- Ni3Pd4Co7 [P3m1], Pt_Pd center (site 4 of 4), 25% Pt doping: LDA N(E) within ~0.4 eV of EF 1.406 states/eV per atom, near-EF spin polarization -25.00 %, total spin magnetic moment of the cell 12.72 μ_B, largest local spin magnetic moment μ_spin 1.749 μ_B
- CsSnGaF6 [P1], neutral Ga interstitial, 27-atom cell, from the pure elements: GGA-PBEsol formation enthalpy 2.00 eV
- Zn4Pd2Y [P4_2/mnm]: HSE N(E) within ~0.4 eV of EF 0.297 states/eV per atom
- SrGe2I6 [C2/m]: r2SCAN+rVV10 mean bond length at the I site for 3-fold coordination 3.099 Å
- SnSrS2 [Pmc2_1], Br_S center (next to 4 Sn and 2 Sr), 1 of 16 replaced: rMS-RPBEl (remark: doubtful: it includes the strain energy of another functional's geometry) substitutional energy 0.55 eV
- enargite-type Cu3SbS4: r²SCAN a 7.552 Å, unit-cell edge length b 6.543 Å, cell parameter along the c axis 6.266 Å
- Mo2NbTi [Fm-3m]: r²SCAN N(E) within ~0.4 eV of EF 1.145 states/eV per atom
- Cr2AuSe4 [Fd-3m]: GGA-PBEsol elastic stiffness coefficient c44 23.64 GPa, largest local spin magnetic moment μ_spin 2.752 μ_B, polycrystalline Poisson's ratio ν (Hill average) 0.389
- NbTi [I4/mmm], (110) surface, 4.9-Å-thick slab: r2SCAN+SOC N(E) within ~0.2 eV of EF 1.230 states/eV per atom
- SnPd2Sc2 [P4/mbm], (100) surface, 3.7-Å-thick slab: rev-vdW-DF2 (remark: doubtful: it includes the strain energy of another functional's geometry) surface energy γ 1.49 J/m2
- NiIrY2 [P2_1/m], (010) surface, 8.1-Å-thick slab: HISS+SOC N(E) within ~0.2 eV of EF 0.508 states/eV per atom
- MnY2AsO8 [I-4m2], (100) surface, 10.6-Å-thick slab: HSE CBM depth below vacuum 4.71 eV
- PdNiRh4Ti2 [Cmmm]: PET-OMat-S (machine-learned potential) volume 14.0 A^3/atom
- LaNi2In [Pmma], Pb substituting for In, 1 in 8: r2SCAN+rVV10 N(E) within ~0.4 eV of EF 0.639 states/eV per atom
- Co2La6N [C2/m], (010) surface, 7.7-Å-thick slab: GGA-PBEsol average nearest-neighbour interatomic distance 2.366 Å, geometric slab thickness excluding atomic radii 6.254 Å, shortest interatomic distance 2.188 Å
- tin(II) bromide (SnBr2) [P6_3/m], (10-10) surface, 14.3-Å-thick slab: HSE12s computed bandgap energy 3.26 eV; vs measured: bulk SnBr2 (Pnma): band gap = 3.4 eV (powder, 300 K, diffuse reflectance)